compound  symmetry  system  theory  remark  volume [Å3/atom]  experiment
cubic CrN  -  -  DFT-PBEsol  not the ground state  8  volume 8.92 Å³/atom (diffraction)
Cu6ZnBi  Pmm2  -  PET-OMat-S (machine-learned potential)  doubtful: it relaxed to a cell whose proportions differ from the given one's by over 8%  14  -
ZrMoS4  P2/m  at 8 GPa  GFN1-xTB (tight binding)  doubtful: it relaxed to a cell whose proportions differ from the given one's by over 8%  17  -
In2Ga2P3As  R3m  -3% axial strain in the [0001] direction  MACE-MPA-0 (machine-learned potential)  -  24  -
LiHgP  F-43m  biaxial ε∥ = +2%, (111) plane  PBE+D3(BJ)  -  19  -
tetragonal PbTiO3  P4mm  +1.5% axial strain in the [110] direction  DFT-PBE  -  14  unstrained PbTiO3 (P4mm): volume 12.62 Å³/atom (298 K, diffraction)
Ti2GeSi3  P2/c  biaxial ε∥ = +3%, (001) plane  DFT (r2SCAN)  -  15  -
Cd2HgTe3  I-4m2  -1.6% biaxial strain in the (001) plane  PET-OMAD-S (machine-learned potential)  -  34  -